First-principles data

PdSe (P42/mmc)
functional: r2SCAN+rVV10
volume: 21.5 Å³ per atom
measured: PdSe (P42/mbc): volume 19.50 Å³/atom (153 K, diffraction)

Lu2C (P-3m1)
functional: r2SCAN
volume: 20.8 Å³ per atom

Ca2BN2H (Pnma)
functional: r2SCAN
volume: 13.9 Å³ per atom
measured: volume 14.04 Å³/atom (diffraction)

TiSn2O4 (P4_2/mbc)
functional: r2SCAN+rVV10
volume: 15.2 Å³ per atom

Ce2Si3 (Imm2)
functional: r2SCAN
volume: 23.7 Å³ per atom

Li2Si6O13 (P-1)
functional: r2SCAN
volume: 12.8 Å³ per atom

MgF2 (Fd-3m)
functional: r2SCAN+rVV10
volume: 26.4 Å³ per atom
measured: MgF2 (P42/mnm): volume 10.87 Å³/atom (diffraction)

Cd2Al4Cr3Te12 (P-3m1)
functional: r2SCAN+rVV10
volume: 28.1 Å³ per atom

MgNi2 (Fd-3m)
functional: r2SCAN
volume: 12.8 Å³ per atom
measured: MgNi2 (P63/mmc): volume 13.29 Å³/atom (diffraction)

KBiTiO4 (P2_1/c)
functional: r2SCAN+rVV10
volume: 14.2 Å³ per atom

MnSe (P6_3mc)
functional: r2SCAN+rVV10
volume: 24.7 Å³ per atom
measured: volume 24.70 Å³/atom (diffraction)

KSi2P3 (C2/c)
functional: r2SCAN
volume: 22.6 Å³ per atom
measured: volume 22.44 Å³/atom (296 K, diffraction)

CaAuSb (P6_3mc)
functional: r2SCAN
volume: 25.1 Å³ per atom
measured: CaAuSb (P63/mmc): volume 23.85 Å³/atom (diffraction)

Hf3Ni3Sb4 (I-43d)
functional: r2SCAN+rVV10
volume: 18.3 Å³ per atom

NiPt2P6 (Pbca)
functional: r2SCAN
volume: 15.0 Å³ per atom

Zr2Ni3Si5 (Ibam)
functional: r2SCAN
volume: 13.8 Å³ per atom